DFT results

PET-OMat-S (machine-learned potential) predicts that ScAlSn in I4/mmm (remark: without LO-TO splitting) has a top optical phonon of 274 cm-1.
DFT-PBEsol predicts that Mo₂BaK₂O₈ in R3̄m, rhombohedral (uniaxially strained by -2% along [11̄00]) (remark: without LO-TO splitting) has a top optical phonon of 907 cm-1.
SevenNet-0 (machine-learned potential) gives Al₂CaAs₂ in R3̄m, rhombohedral (remark: without LO-TO splitting) a top optical phonon of 379 cm-1.
DFT-HSE06 gives NiRhIr₂ in I4̄m2, tetragonal (remark: without LO-TO splitting) a top optical phonon of 252 cm-1.
PET-OMat-S (machine-learned potential) gives Zn₂Cd₃MgSe₆ in P3m1, trigonal (+2.4% biaxial (112̄0) strain at constant perpendicular cell length) (remark: without LO-TO splitting) a top optical phonon of 273 cm-1.
PBEsol+D3(BJ) gives Be6S5O in P31m (-0.8% biaxial strain in the (0001) plane) (remark: without LO-TO splitting) a top optical phonon of 710 cm-1.
DFT-r2SCAN gives SnCr₂MgO₆ in R3, rhombohedral (at the lattice parameters of MnCr₂SnO₆) (remark: without LO-TO splitting) a top optical phonon of 633 cm-1.
DFT-r2SCAN gives cesium hexachloroniobate(V) in R3̄m, rhombohedral (remark: without LO-TO splitting) a top optical phonon of 367 cm-1.
DFT-HSE06 gives Au₂NaKSe₂ in Amm2, orthorhombic (remark: without LO-TO splitting) a top optical phonon of 234 cm-1.
optPBE-vdW gives alpha-magnesium chloride (under +3.6% shear between [11̄00] and [112̄0]) (remark: without LO-TO splitting) a top optical phonon of 339 cm-1.
r2SCAN+D3(BJ) predicts that La₂AgC₃O₉F in P6̄m2, hexagonal (remark: without LO-TO splitting) has a top optical phonon of 1472 cm-1.
DFT-r2SCAN predicts that In₃BN₃P in P3m1, trigonal (remark: doubtful; without LO-TO splitting) has a top optical phonon of 919 cm-1.
PET-MAD-S 1.6+D3(BJ) (machine-learned potential) predicts that indium monoselenide in C2/m, monoclinic ((100) in-plane biaxial strain of +0.75%) (remark: doubtful: it relaxed to a cell whose proportions differ from the given one's by over 8%; without LO-TO splitting) has a top optical phonon of 228 cm-1. When unstrained InSe (gamma (layered), R3m) is measured, the highest zone-centre phonon is 227 cm⁻¹ (Raman).
DFT-PBEsol predicts that ZnTl2 in I4/mcm (remark: without LO-TO splitting) has a top optical phonon of 154 cm-1.
SevenNet-l3i5 (machine-learned potential) gives ZrHfGe₂As₂ in P4mm, tetragonal (remark: without LO-TO splitting) a top optical phonon of 202 cm-1.
DFT-HSE06 predicts that PbSr₄O₅ in I4, tetragonal (remark: without LO-TO splitting) has a top optical phonon of 369 cm-1.
DFT-PBEsol gives CoTaNb in Imma, orthorhombic (at the lattice parameters of NbTaV) (remark: without LO-TO splitting) a top optical phonon of 270 cm-1.
PET-OMAD-S (machine-learned potential) gives HfZnCu₂Se₄ in I4̄, tetragonal (remark: without LO-TO splitting) a top optical phonon of 235 cm-1.
rVV10 gives Bi₂BaTe₄ in R3̄m, rhombohedral (remark: without LO-TO splitting) a top optical phonon of 132 cm-1.
DFT-PBEsol gives AlTlZnSe₃Te in P1, triclinic ((001) in-plane biaxial strain of -1%) (remark: without LO-TO splitting) a top optical phonon of 351 cm-1.
DFT-HSE06 gives WTa₂O₈ in Cm, monoclinic ((001) in-plane biaxial strain of +1.5%) (remark: without LO-TO splitting) a top optical phonon of 960 cm-1.
DFT-r2SCAN predicts that IrRuMoO₆ in P3m1, trigonal (+1% biaxial (0001) strain at constant perpendicular cell length) (remark: without LO-TO splitting) has a top optical phonon of 609 cm-1.
DFT-HSE06 gives YPd in Cmcm (+2.4% uniaxial strain along [010], other dimensions held) (remark: without LO-TO splitting) a top optical phonon of 154 cm-1.
DFT-r2SCAN gives BaCo2Sn2 in I4/mmm (on the lattice of BaIr2Sn2) (remark: without LO-TO splitting) a top optical phonon of 213 cm-1.
SevenNet-0 (machine-learned potential) predicts that AlMg₃Ba₂ in R3̄m, rhombohedral (remark: without LO-TO splitting) has a top optical phonon of 166 cm-1.
DFT-r2SCAN predicts that Zr₃SiSe in Cmcm, orthorhombic ((001) in-plane biaxial strain of +2.4%) (remark: without LO-TO splitting) has a top optical phonon of 348 cm-1.
DFT-r2SCAN gives Al₃GaYN₅ in Imm2, orthorhombic ((100) in-plane biaxial strain of +0.5%) (remark: without LO-TO splitting) a top optical phonon of 792 cm-1.
DFT-PBEsol predicts that NiIrGe₄ in P4/mmm, tetragonal (remark: without LO-TO splitting) has a top optical phonon of 232 cm-1.
GFN1-xTB (tight binding) predicts that Mo₃S₄SeTe in Cm, monoclinic (remark: doubtful: it relaxed to a cell whose proportions differ from the given one's by over 8%; without LO-TO splitting) has a top optical phonon of 378 cm-1.
DFT-PBEsol predicts that NbZr₂HfN₄ in Pmmm, orthorhombic (remark: without LO-TO splitting) has a top optical phonon of 562 cm-1.
MACE-MPA-0 (machine-learned potential) gives AlInAu₂Pt₂Ti₂ in P4̄m2, tetragonal (remark: without LO-TO splitting) a top optical phonon of 264 cm-1.
DFT-r2SCAN gives aluminum sulfide in C2/m, monoclinic (remark: without LO-TO splitting) a top optical phonon of 498 cm-1.